Simulation summary

| formula | symmetry | case | theory | remark | result | measured |
|---|---|---|---|---|---|---|
| YCl₃ (yttrium trichloride) | - | 2D sheet | r2SCAN meta-GGA | without LO-TO splitting | ω_max(Γ) 311 cm⁻¹ | - |
| thortveitite-type Mn2P2O7 | C2/m | at 3 GPa | r2SCAN meta-GGA | - | orientationally averaged effective hole mass (harmonic average) 1.539 m_e; largest local spin magnetic moment μ_spin 4.579 μB | - |
| cubic LiHgP | F-43m | - | HSE06 hybrid DFT | - | calculated band gap 0.00 eV | - |
| monoclinic Pt₂PdNiGe₄ | Pm | - | DFT (PBE) | - | electronic density of states near the Fermi level (within about 0.2 eV) 0.305 states/eV per atom | - |
| baddeleyite-type titanium(IV) oxide | - | +3% biaxial strain in the (100) plane | PET-MAD-S 1.6 (machine-learned potential) | doubtful | cell volume per atom 10.7 Å³ per atom | unstrained TiO2 (P21/c): volume 8.68 Å³/atom (diffraction) |
| orthorhombic Ca₂Zn₃O₅ | Immm | at 16 GPa | DFT (PBEsol) | - | cell volume per atom 10.6 Å³ per atom | - |
| VWO5 | I4mm | on the lattice of SnWO5 | DFT (PBEsol) | - | net magnetization 0.13 μ_B/atom | - |
| hexagonal Cs₂YAsSe | P-6m2 | +1% biaxial strain in the (0001) plane | DFT-LDA | doubtful: the gap is so narrow that the bands may be crossed or inverted | calculated minimum direct energy gap 0.141 eV | - |
| cubic LiMg₂Zn | Fm-3m | - | PET-OMAD-S (machine-learned potential) | - | cell volume per atom 17.6 Å³ per atom | - |
| Li3Sb | Fm-3m | on the lattice of Li3Bi | DFT (PBE) | without LO-TO splitting | ω_max(Γ) 303 cm⁻¹ | - |
| rhombohedral AgGaS₂ (silver gallium disulfide) | R3m | - | PBEsol+D3 | - | cell volume per atom 18.3 Å³ per atom | AgGaS2 (I-42d): volume 21.15 Å³/atom (diffraction) |
| hexagonal LaRu₃Si₂ | P6/mmm | at 8 GPa | CHGNet 0.3.0 (machine-learned potential) | - | cell volume per atom 16.2 Å³ per atom | LaRu3Si2 (P63/m) at ambient pressure: volume 16.55 Å³/atom (diffraction) |
| orthorhombic ordered Ge₀.₅Si₀.₅O₂ | C222₁ | +1% biaxial strain in the (010) plane, other dimensions held | DFT (PBEsol) | - | average nearest-neighbor distance 1.648 Å; minimum distance from Si to its nearest neighbors 1.628 Å; first-shell Si bond distance (max.) 1.630 Å | - |
| monoclinic HgIn₂As₂Br₂ | C2 | - | DFT (PBE) | doubtful | orientationally averaged effective hole mass (harmonic average) 1.126 m_e | - |
| monoclinic InGaPAs | Pm | - | PET-MAD-S 1.6+D3(BJ) (machine-learned potential) | - | cell volume per atom 23.8 Å³ per atom | - |
| tetragonal Mn₆ZnGeC₂ | P4/mmm | - | PET-OMat-S (machine-learned potential) | - | VRH shear modulus G 74.09 GPa; VRH Young's modulus 188.4 GPa; elastic modulus C11 301.7 GPa; elastic modulus C12 67.53 GPa; elastic modulus C13 59.85 GPa; elastic modulus C33 261.6 GPa | - |
| ferroelectric lithium metaniobate | - | - | PW91 | - | calculated minimum direct energy gap 3.541 eV | smallest direct gap 4.12 eV (optical absorption) |
| SnC7 | P-43m | - | DFT (PBE) | - | density 5.165 g/cc; average nearest-neighbor distance 1.718 Å; a-axis lattice constant 4.025 Å; mean C-site bond distance (CN = 4) 1.723 Å | - |
| trigonal HfTi₂W₃N₆ | P3m1 | - | r2SCAN meta-GGA | - | density 12.31 g/cc; average nearest-neighbor distance 2.174 Å; a-axis lattice constant 2.890 Å; lattice constant c 16.96 Å; mean W-site bond distance (CN = 6) 2.200 Å | - |
| rhombohedral LaScO₃ (lanthanum scandium oxide) | R3c | - | DFT (PBEsol) | - | cell volume per atom 13.2 Å³ per atom | LaScO3 (Pnma): volume 13.31 Å³/atom (diffraction) |
| GeSe (germanium(II) selenide) | - | 2D sheet, +1% biaxial strain in its plane | DFT (PBEsol) | - | electron affinity (EA) 3.50 eV | - |
| CdI2-type hafnium(IV) sulfide | - | - | PBE+D3(BJ) | - | cell volume per atom 21.6 Å³ per atom | - |
| tetragonal ordered Al₀.₂Ga₀.₈As | I-4 | - | DFT (PBEsol) | doubtful | ε(0) 15.4 | - |
| trigonal HfNbAlC | P-3m1 | P-3m1 order with 17% unlike pairs | TPSS | doubtful: it includes the strain energy of another functional's geometry | E_rel (reference: P-3m1 ordering, 0% unlike pairs) -5.718 meV atom⁻¹ | - |
| trigonal Ce₂ZrS₆ | P-3m1 | - | DFT-LDA | - | cell volume per atom 21.1 Å³ per atom | - |
| hexagonal ordered GaTe₀.₅Se₀.₅ | P-6m2 | +1.6% uniaxial strain along [1-100] | PBE+D3(BJ) | doubtful: the gap is so narrow that the bands may be crossed or inverted | calculated minimum direct energy gap 0.034 eV | GaTe0.5Se0.5 (alloy, monoclinic, C2/m): band gap 1.8 eV (nanostructure, photoluminescence) |
| orthorhombic In₂O₃ (diindium trioxide) | Fdd2 | - | PET-MAD-S 1.6 (machine-learned potential) | - | cell volume per atom 12.2 Å³ per atom | In2O3 (R-3c): volume 12.61 Å³/atom (diffraction) |
| InN | P-6m2 | - | r2SCAN+rVV10 | - | cell volume per atom 13.0 Å³ per atom | InN (P63mc): volume 15.39 Å³/atom (diffraction) |
| ZrTiO4 | P-4m2 | at 4 GPa | PBE0 | - | calculated minimum direct energy gap 4.648 eV | ZrTiO4 (alloy, Pbcn) at ambient pressure: band gap 3.65 eV (diffuse reflectance at room temperature) |
| Zr5CrN6 | Pmmm | on the lattice of Zr5TiN6 | optB88-vdW | - | electronic density of states near the Fermi level (within about 0.4 eV) 0.343 states/eV per atom; spin polarisation of the electronic states near the Fermi level 2.28 %; largest local spin magnetic moment μ_spin 2.525 μB | - |
| tetragonal TaAs₂ (tantalum diarsenide) | I4/mmm | on the lattice of WAs2 | PBE+D3(BJ) | - | electronic density of states near the Fermi level (within about 0.2 eV) 0.688 states/eV per atom | - |
| tetragonal B₂PN | P-4m2 | -1.6% biaxial strain in the (001) plane | GFN1-xTB (tight binding) | - | calculated minimum direct energy gap 3.379 eV | - |